monoclinic TaTe2 (No. 12); r²SCAN+rVV10; energy of exfoliation: 26.9 meV/Å²
AlCuTe2 (No. 115); hybrid DFT (HSE06); theoretical direct gap Eg^dir: 1.68 eV [observed: AlCuTe2 (chalcopyrite, I-42d): band gap = 2.06 eV (300 K)]
Ga4Ba (No. 139), (112) surface plane; DFT (PBE); vacuum work function: 3.52 eV
hcp Pb (P63/mmc); DFT (PBE); V/N: 31.8 A^3/atom [observed: volume = 29.31 Å³/atom (diffraction)]
BiNa3S4 (No. 194); r²SCAN+rVV10; crystal density: 3.78 g/cm3; decomposition energy ΔEd (compound minus competing phases): 33 meV atom⁻¹; cohesion energy: 3.20 eV per atom
Ta2BaO6 (No. 123); r²SCAN+rVV10; V/N: 14.1 A^3/atom
Cs6S11 (No. 8); r²SCAN+rVV10; magnetic moment: 0.00 μ_B/atom
KBi2CuS4 (P2/m), element: Cu, temperature: 600, vacancies: 0; PET-MAD corrected by r²SCAN, by classical dynamics; log₁₀ D*_Cu (600 K, perfect crystal, value or upper limit): -5.47 log₁₀ of cm²/s; base-10 logarithm of the copper ion conductivity (or its upper limit) in the pristine crystal at 600 K from molecular dynamics using a DFT-corrected interatomic potential: -1.01 S/cm; Arrhenius barrier E_act for Cu diffusion in the ideal crystal, by MD with a DFT-corrected force field: 0.21 eV
Al4Zr (No. 65); DFT (r2SCAN); formation energy: -0.36 eV per atom
LiNaCO3 (No. 12); DFT (r2SCAN); total (electronic + ionic) dielectric constant ε0 for screening of a point charge: 9.5
TlSe-type In0.5Ga0.5Te, (110) surface plane; r²SCAN+rVV10; surface energy γ: 0.29 J/m^2
HCC–Si–O–Si–H surface dimer under −1% strain; DFT (PBE); strain and crowding energy E_strain+crowding: 0.29 eV per dimer